Computed values

Ag4Al3 [Immm]
functional: r²SCAN
volume: 16.3 Å³/atom

strontium hafnium oxide Sr2HfO4 [Pbam, #55]
functional: HSE
volume: 14.8 Å³/atom

Al10Ge2O19 [Cmc21]
functional: HSE
volume: 11.2 Å³/atom

silver zinc gallium sulfide AgZnGaS3 [Cm, #8]
functional: HSE
volume: 21.2 Å³/atom

Ce2NiRu intermetallic [P21/c, #14]
functional: r²SCAN
volume: 20.2 Å³/atom

tantalum chromium silicide Ta2Cr3Si [Cmcm, #63], no spin
functional: r²SCAN
volume: 13.6 Å³/atom

zirconium iridium silicide ZrIrSi [Pnma, #62]
functional: r²SCAN
volume: 16.0 Å³/atom

scandium osmium carbide Sc3OsC4 [Immm, #71]
functional: r²SCAN
volume: 11.5 Å³/atom
measured: volume = 11.51 Å³/atom (293 K, diffraction)

Zr36Co intermetallic [P-6m2, #187], no spin
functional: r²SCAN
volume: 23.3 Å³/atom

Ra2BiFeS5 [Pnma]
functional: r2SCAN+rVV10
volume: 28.0 Å³/atom

Pb5S2Br6 [C2/m, #12]
functional: r2SCAN+rVV10
volume: 31.1 Å³/atom

CuZn3 intermetallic [P63/mmc, #194]
functional: r²SCAN
volume: 13.1 Å³/atom

In2Ag2GeSe6 [Cc, #9]
functional: r²SCAN
volume: 26.9 Å³/atom
measured: volume = 25.76 Å³/atom (diffraction)

Nb2W3Mo4 [I4/mmm]
functional: r²SCAN
volume: 16.2 Å³/atom

zircon lutetium orthovanadate
functional: r²SCAN
volume: 12.8 Å³/atom
measured: volume = 12.80 Å³/atom (298 K, diffraction)

TiLa5Rb18Sb12O36 [C2/m, #12]
functional: HSE
volume: 21.2 Å³/atom

manganese arsenide Mn5As4 [Cmc21, #36]
functional: r²SCAN
volume: 17.3 Å³/atom

2H-BaMnO3 [P63/mmc]
functional: r2SCAN+U
volume: 13.7 Å³/atom
measured: volume = 13.54 Å³/atom (diffraction)

HfZrCu2Ga2 intermetallic [P-6m2, #187]
functional: r²SCAN
volume: 16.3 Å³/atom

thulium copper tungsten oxide TmCuW2O8 [P2/c, #13]
functional: HSE
volume: 12.2 Å³/atom
measured: volume = 12.11 Å³/atom (diffraction)

ScIn2S4 [C2/m]
functional: r2SCAN+rVV10
volume: 22.7 Å³/atom

Sc4HfN4 [R-3m]
functional: r2SCAN+rVV10
volume: 12.8 Å³/atom

Ta4NbMo3 intermetallic [Pmmm, #47]
functional: r²SCAN
volume: 17.0 Å³/atom

OsAg24P7Te32 [P1, #1]
functional: r2SCAN+rVV10
volume: 28.8 Å³/atom

barium manganese gallium oxide Ba24Mn7GaO40 [I-4m2, #119]
functional: r2SCAN+U
volume: 17.3 Å³/atom

HfSiO4 [I41/amd]
functional: HSE
volume: 10.8 Å³/atom
measured: volume = 10.73 Å³/atom (diffraction)

potassium copper arsenide K2CuAs [Cmcm, #63]
functional: r²SCAN
volume: 27.7 Å³/atom

lanthanum aluminum nitride La9Al3N2 [P4/mmm, #123]
functional: r²SCAN
volume: 27.9 Å³/atom

tetragonal pentavanadium trisilicide
functional: r²SCAN
volume: 12.8 Å³/atom
measured: volume = 13.21 Å³/atom (diffraction)

La2GeSe [P4/mmm, #123]
functional: r2SCAN+rVV10
volume: 29.3 Å³/atom

CNS2F5 [P-1, #2]
functional: r2SCAN+rVV10
volume: 14.4 Å³/atom
measured: volume = 15.72 Å³/atom (diffraction)

scandium cobalt silicide Sc3Co2Si3 [Cmcm, #63]
functional: r²SCAN
volume: 15.6 Å³/atom